Computed values

Q: What does PBEsol give for rocksalt yttrium monosulfide?
A: The volume per atom is 20.3 Å^3/atom.
Experiment gives it a volume of 20.65 Å³/atom (diffraction).

Task: estimate the r2SCAN result for CoSn4(110) surface (space group Ccce) (8.2 Å film).
Answer: workfunction 4.40 eV

Task: estimate the PBEsol result for Ta3Mo3C5N (space group P2).
Answer: heat of formation -0.39 eV per atom

Task: estimate the r2SCAN result for Zn substituting for Ge in Y2GeO5 (space group C2/c) (1 in 4).
Answer: total spin magnetic moment of the cell 2 Bohr magnetons and largest local spin magnetic moment μ_spin 0.505 Bohr magnetons

Task: estimate the HSE06 result for MnAl6Si2(10-10) surface (space group P-62m) (5.9 Å film).
Answer: DOS near EF (about ±0.2 eV) 0.266 states/eV per atom and largest local spin magnetic moment μ_spin 2.607 Bohr magnetons

Q: What does HISS+SOC give for a (10-10) film of Ta2NbP3 (about 10 Å thick ({11-20} on the underlying hexagonal axes), with Ti for the outermost Ta)?
A: The computed band gap Eg is 0.00 eV.

Task: estimate the r2SCAN+D3(BJ)-ATM result for Ca4AuAgN2(010) surface (space group Amm2) (5.3 Å film).
Answer: computed band gap Eg 0.00 eV

Q: What does r2SCAN give for Ca3Pd2Au(110) surface (space group P4/mmm) (9.9 Å film)?
A: The computed band gap Eg is 0.00 eV.

Task: estimate the HSE06 result for Sr2ZnO3 (space group C2/c).
Answer: computed smallest valence-to-conduction band gap at the same k-point 4.175 eV

Q: What does HSE06 give for a neutral Sc vacancy defect (Vac_Sc) (site 2 of 2) in Sc3S4 (space group I4/mmm) (35-atom cell)?
A: The DOS near EF (about ±0.4 eV) is 0.139 states/eV per atom.

Task: estimate the r2SCAN+SOC result for La4MgIn3 (space group R-3m).
Answer: computed band gap Eg 0.00 eV

Q: What does MACE-MPA-0 (machine-learned potential) give for RuIrCo2Zn12 (space group Fmm2)?
A: The Voigt–Reuss–Hill shear modulus is 38.92 GPa, the modulus of elasticity (Hill average) is 105.0 GPa, the maximum phonon frequency at Γ (simulation cell) is 210.7 1/cm, the Poisson's ratio νH in the Hill approximation is 0.348, the polycrystalline P-wave velocity is 4.272 km/s and the S-wave velocity of the polycrystalline material is 2.061 km/s.

Q: What does r2SCAN give for the (110) surface of NbRuCu (space group I4mm) (11.4 Å film)?
A: The workfunction is 4.62 eV.

Q: What does MACE-MPA-0 (machine-learned potential) give for SrAuP (space group I41md)?
A: The Voigt–Reuss–Hill shear modulus is 29.69 GPa, the modulus of elasticity (Hill average) is 76.82 GPa, the stiffness matrix element C11 is 103.9 GPa, the stiffness matrix element C12 is 28.06 GPa, the stiffness matrix element C13 is 42.98 GPa and the stiffness matrix element C33 is 130.9 GPa.

Q: What does BEEF-vdW give for neutral antisite In on the Al sublattice (In_Al) in ZrZnInAl (space group Pmmm) (32-atom cell, from the pure elements) (remark: doubtful: it includes the strain energy of another functional's geometry)?
A: The energy of formation is 0.59 eV.

Task: estimate the rVV10 result for a free-standing 2D crystal of PdCo2Ta4Se12 (space group C2/m) (1 layer) (remark: doubtful).
Answer: workfunction 5.27 eV

Task: estimate the HSE06 result for the (001) surface of LiBa2AlS4 (space group P21/m) (15.6 Å film).
Answer: nearest-neighbor distance averaged over all atoms 2.463 angstrom, slab thickness d between the centres of the outermost atoms 14.22 angstrom and minimum nearest-neighbour distance 2.216 angstrom

Q: What does optB88-vdW give for IrRhCoCu(11-20) surface (space group P3m1) (4.0 Å film) (remark: doubtful: it includes the strain energy of another functional's geometry)?
A: The surface formation energy is 2.80 J m-2.

Task: estimate the SCAN+rVV10 result for a free-standing 2D crystal of ScSe2 (space group P-1) (1 layer).
Answer: CBM depth below vacuum 4.39 eV

Q: What does r2SCAN give for Ge on the As site (Ge_As) (site 2 of 4) in Mn4As6S3 (space group R3m) (1 in 12)?
A: The substitution energy E_sub is 0.40 eV.

Task: estimate the PBEsol result for Mn on the Cr site (Mn_Cr) in CrPtPdNi (space group F222) (1 in 8).
Answer: a-axis lattice constant 5.349 angstrom, unit-cell edge length b 5.349 angstrom, unit-cell edge length c 7.323 angstrom, doped-site bond distance d_avg, averaged over the 12 nearest neighbours 2.658 angstrom and relative change in mean atomic volume 0.179 %

Task: estimate the N12 result for Sc2Cu2Sn(100) surface (space group P4/mbm) (7.1 Å film) (remark: doubtful).
Answer: DOS near EF (about ±0.2 eV) 0.810 states/eV per atom

Q: What does PBEsol give for Sn3Ge5Se3Te5 (space group Pm)?
A: The a-axis lattice constant is 8.604 angstrom, the unit-cell edge length b is 4.170 angstrom and the unit-cell edge length c is 12.03 angstrom.

Q: What does optB88-vdW give for Hf on the Ta site (Hf_Ta) in Ta2Si (ditantalum silicide) (space group I4/mcm) (1 in 16) (remark: doubtful: it includes the strain energy of another functional's geometry)?
A: The substitution energy E_sub is -0.30 eV.

Task: estimate the MVS result for Ti3AlC (space group Pm-3m).
Answer: DOS near EF (about ±0.4 eV) 0.593 states/eV per atom

Task: estimate the HSE06 result for a free-standing 2D crystal of Bi2SbGaTe6 (space group Pm) (2 layers) (remark: doubtful).
Answer: VBM depth below vacuum 5.26 eV

Q: What does r2SCAN give for a neutral Ba vacancy in Ba2Zr6O13 (space group C2/m) (42-atom cell, from the pure elements)?
A: The energy of formation is 1.31 eV.

Q: What does HSE06 give for MgNiP (space group P63/mmc)?
A: The DOS near EF (about ±0.4 eV) is 0.410 states/eV per atom.

Task: estimate the r2SCAN+rVV10 result for Mg2ZnO3(010) surface (space group Cmmm) (19.1 Å film).
Answer: VBM depth below vacuum 4.53 eV

Q: What does r2SCAN give for YRhPdZn(110) surface (space group F-43m) (4.5 Å film)?
A: The nearest-neighbor distance averaged over all atoms is 2.623 angstrom, the slab thickness d between the centres of the outermost atoms is 2.849 angstrom and the minimum nearest-neighbour distance is 2.583 angstrom.

Task: estimate the r2SCAN result for a neutral Cu vacancy defect (Vac_Cu) (next to 6 Cu, 5 La and 1 Zn) in La3Cu8Zn (space group P3m1) (36-atom cell).
Answer: mean outward relaxation of the nearest neighbours around the defect 0.020 angstrom and largest atomic shift in the host crystal 0.326 angstrom

Q: What does r2SCAN give for WNi6Ga (space group P4/mmm)?
A: The DOS near EF (about ±0.4 eV) is 0.707 states/eV per atom.